DFT results

NaBa3N (space group P63/mmc), (11-20) surface, 8.3 Å film; r2SCAN+D3(BJ); computed E_g: 0.0 eV [measured: bulk NaBa3N (P63/mmc): band gap = 0 eV (metallic, no gap)]
In3PAs2 (space group Imm2), (100) surface, 4.3 Å film; DFT (PBE); computed E_g: 1.6 eV [measured: bulk In3PAs2 (alloy, F-43m): band gap = 0.7 eV (0 K, transmission edge and photoluminescence)]
GaAlO3 (space group R-3), (0001) surface, 4.4 Å film; DFT (PBEsol); computed E_g: 2.8 eV [measured: GaAlO3 (alloy, R-3c): band gap = 6.45 eV (film, XPS energy-loss onset)]
InGa2AlSb4 (space group P3m1); DFT (PBEsol); computed E_g: 0.0 eV
Ge18SnC5 (space group P31m); DFT (PBEsol); computed E_g: 0.0 eV
(100) ordered Zr0.5Ti0.5O2 surface (space group I-4m2, no. 119), film thickness 7.8 Å; HSEsol; computed E_g: 4.6 eV [measured: bulk Zr0.5Ti0.5O2 (alloy, Pbcn): band gap = 3.65 eV (diffuse reflectance at room temperature)]
Al3 As1 Bi3 In1 (space group Cm, no. 8); DFT-LDA; computed E_g: 0.0 eV
ordered Al0.5Ga0.5As (space group P3m1, no. 156); HSE06 hybrid DFT; computed E_g: 1.6 eV
(10-10) O6 Te1 W1 surface (space group R-3, no. 148), film thickness 5.9 Å; DFT (PBE); computed E_g: 1.8 eV
Hf2 S2 Se6 Ti1 Zr1 (space group Cm, no. 8); HSEsol; computed E_g: 0.5 eV
(001) rock-salt VC surface, film thickness 10.3 Å; r2SCAN meta-GGA; computed E_g: 0.0 eV [measured: bulk VC (NaCl type, Fm-3m): band gap = 0 eV (a metal, no gap)]
(110) Hf1 Mo1 N2 O2 surface (space group C2/m, no. 12), film thickness 11.2 Å; r2SCAN meta-GGA (remark: doubtful: the cells may differ in a second way, such as a distortion that only some of them made, so their differences needn't come from the stated change); computed E_g: 1.7 eV
1T-SnSSe, isolated sheet, 2 layers thick; LDA (VWN); computed E_g: 0.7 eV [measured: SnSSe (alloy, P-3m1): band gap = 1.59 eV (nanostructure, diffuse reflectance)]
Hf1 Se4 Ta1 (space group P2/m, no. 10), isolated sheet, 3 layers thick; DFT-LDA; computed E_g: 0.0 eV
(010) C2 Ca1 Mg1 N4 surface (space group C2/m, no. 12), film thickness 5.2 Å; DFT (PBE); computed E_g: 2.7 eV
Cd1 Ge1 O6 Si1 Zn1 (space group R3, no. 146); GW (G0W0@PBEsol); computed E_g: 4.3 eV
Al2 B2 P3 Sb1 (space group Amm2, no. 38); r2SCAN meta-GGA (remark: doubtful: the gap is so narrow that the bands may be crossed or inverted); computed E_g: 0.1 eV
Pb3CdS4 (space group R-3m), (11-20) surface, 4.1 Å film; HSE06 hybrid DFT; computed E_g: 2.8 eV
Al5 Ga1 S3 Se9 Tl6 (space group P31m, no. 157); HSE06@PBE; computed E_g: 1.2 eV
(11-20) ordered InAs0.5Sb0.5 surface (space group R3m, no. 160), film thickness 11.2 Å; DFT (PBEsol); computed E_g: 0.6 eV [measured: InAs0.5Sb0.5 (alloy, zinc blende, F-43m): band gap = 0.11 eV (film, 5 K, magneto-infrared transmission)]
Br1 Cl1 Cu2 Te4, isolated sheet; DFT (PBE); computed E_g: 0.9 eV
As1 B2 N1 (space group Cm, no. 8); GW (G0W0@PBE); computed E_g: 2.8 eV
C3 Nb2 Ta2 (space group Cm, no. 8); DFT (PBEsol); computed E_g: 0.0 eV
Pt2 S1 Se1 Te2 (space group P3m1, no. 156), isolated sheet, 3 layers thick; PBE+D3(BJ); computed E_g: 0.0 eV